Calculated properties

wurtzite GaP (P63mc) (-1.5% biaxial strain in the (11-20) plane) was studied in LDA, where its computed VBM–CBM gap equals 1.03 eV. When GaP (wurtzite, P63mc) is measured, the band gap is 2.13 eV (nanostructure, 4 K).
Within RPA@r²SCAN, BaSe2Te (#9) (remark: doubtful: it includes the strain energy of another functional's geometry) is found to have a formation energy of -1.09 eV per atom.
Within HSE06, MoCr7 (#139) ((001) in-plane biaxial strain of +2%) is found to have a lowest zone-centre optic mode frequency (negative when imaginary) of -46.44 1/cm.
Within r2SCAN, Cd3Be3S2Se4 (P3m1) is found to have a formation energy of -0.76 eV per atom.
Within revTPSS, La2RhAu (#38) is found to have an average DOS within approximately ±0.2 eV of the Fermi level of 0.636 states/eV per atom and a mean Fermi velocity ⟨v_F⟩ of 4.552 10⁵ m/s.
Within HSE06, BaSrMgMoO6 (#216) is found to have a formation energy of -2.66 eV per atom.
Within PBEsol, MgGaAlSeS2Te (#1) ((001)-plane biaxial strain: +1.6%, cell clamped out of plane) is found to have a static dielectric constant of 9.3.
NbRhCu4 (#216) (under 6 GPa pressure) was studied in r2SCAN, where its cell length a equals 6.661 Å, its density ρ equals 10.11 g/cm³, its average nearest-neighbour interatomic distance equals 2.486 Å, its shortest bond length from Rh to its first coordination sphere equals 2.761 Å, its distance from rhodium to the furthest atom in its first coordination sphere equals 2.884 Å and its ΔV/V equals -2.698 %.
Within HSE06, Sr2GeSe4 (P21/m) (remark: doubtful: it includes the strain energy of another functional's geometry) is found to have a formation energy of -1.43 eV per atom.
CuPS3 (#136) (under 4 GPa pressure) was studied in PBEsol (remark: doubtful), where its static dielectric constant equals 10.6.
Within AM05, YVOSe2 (#12) is found to have a magnetic moment of 0.40 μ_B/atom.
Within r2SCAN, Zr2AuP (Amm2) is found to have a formation energy of -0.94 eV per atom.
Pt2AgIn (#123) was studied in LDA, where its formation energy equals -0.33 eV per atom.
Within PET-MAD-S 1.6 (machine-learned potential), Ti4MoWC4 (#6) ((001) in-plane biaxial strain of -0.75%) (remark: without LO-TO splitting) is found to have a maximum zone-center phonon frequency (no LO-TO splitting) of 675 1/cm.
Within r2SCAN, ScIr3C (Pm-3m) is found to have a computed VBM–CBM gap of 0.00 eV.
Within PBEsol, CsInS2 (I4/mcm) is found to have a formation energy of -0.95 eV per atom.
Within MACE-MPA-0 (machine-learned potential), CrCuTe4 (#10) ((100) in-plane biaxial strain of -3%) is found to have an atomic volume of 25.8 Å³/atom.
Within SevenNet-l3i5 (machine-learned potential), KCaAs (#129) is found to have a Hill shear modulus of 9.64 GPa, a VRH Young's modulus of 24.92 GPa, a c11 of 35.86 GPa, a c12 of 8.89 GPa, a c13 of 14.20 GPa and a c33 of 34.24 GPa.
BiInO3 (Cm) was studied in AK13, where its computed VBM–CBM gap equals 3.74 eV.
Ba2BiNbO6 (#148) ((0001)-plane biaxial strain: +2%, cell clamped out of plane) was studied in PBEsol, where its lowest zone-centre optic mode frequency (negative when imaginary) equals -64.64 1/cm, its average ε_∞ equals 6.084, its direction-averaged n(0) equals 2.467 and its birefringence (n_e − n_o) equals -0.033.
Ti3SnN2 (#194) was studied in r2SCAN, where its density ρ equals 6.379 g/cm³, its average nearest-neighbour interatomic distance equals 2.240 Å, its cell length a equals 3.056 Å, its unit-cell edge length c equals 18.69 Å and its avg. NN distance at the Sn site (12 neighbors) equals 2.986 Å.
Within PET-MAD-S 1.6 (machine-learned potential), Mg7Zn (Fm-3m) is found to have an atomic volume of 21.5 Å³/atom.
ruthenium tetroxide (#15) (under 6 GPa pressure) was studied in rVV10 (remark: without LO-TO splitting), where its maximum zone-center phonon frequency (no LO-TO splitting) equals 944 1/cm.
Ti4CuAg (#65) was studied in WC, where its average DOS within approximately ±0.2 eV of the Fermi level equals 0.628 states/eV per atom.
Within mBEEF, CdAlAsSe (#160) is found to have a computed VBM–CBM gap of 1.75 eV.
CaAuB (P-6m2) (on the lattice of CaIrB) was studied in N12 (remark: doubtful), where its mean Fermi velocity ⟨v_F⟩ equals 5.754 10⁵ m/s.
Hg4At3Br5 (Cm) was studied in PET-MAD-S 1.6+D3(BJ) (machine-learned potential), where its Hill shear modulus equals 5.26 GPa, its VRH Young's modulus equals 13.50 GPa, its highest phonon frequency at q = 0 for the cell used in the calculation equals 229.8 1/cm, its energy relative to the composition-weighted average of HgAt2 and HgBr2 in their Cmc21 forms equals 15.85 meV/atom and its isotropic Poisson ratio (VRH) equals 0.284.
Ti6CuTe2 (#189) was studied in PBEsol, where its lowest zone-centre optic mode frequency (negative when imaginary) equals 99.75 1/cm.
Ta2W2MoN5 (P3m1) was studied in PET-OMat-S (machine-learned potential), where its c44 equals 124.9 GPa, its isotropic Poisson ratio (VRH) equals 0.300, its isotropic aggregate V_P equals 6.294 km s⁻¹, its v_t (polycrystal) equals 3.367 km s⁻¹ and its elastic-constant Debye temperature T_D equals 509.8 K.
Within G0W0+BSE, 4H-SiC (P63mc) (at 5 GPa) is found to have a refractive index at λ = 589 nm from the Bethe–Salpeter equation of 2.590. When SiC (4H, P63mc) at ambient pressure is measured, the refractive index is 2.7.
Within HSE06, Nb2PtAl3 (#65) is found to have a bulk modulus B of 169 GPa.
Within rVV10, Sn3Ge3Se2Te4 (#8) (remark: doubtful: the cell's symmetry or starting geometry may have kept it from a lower structure) is found to have a hole eff. mass (directional harmonic avg.) of 0.216 m0.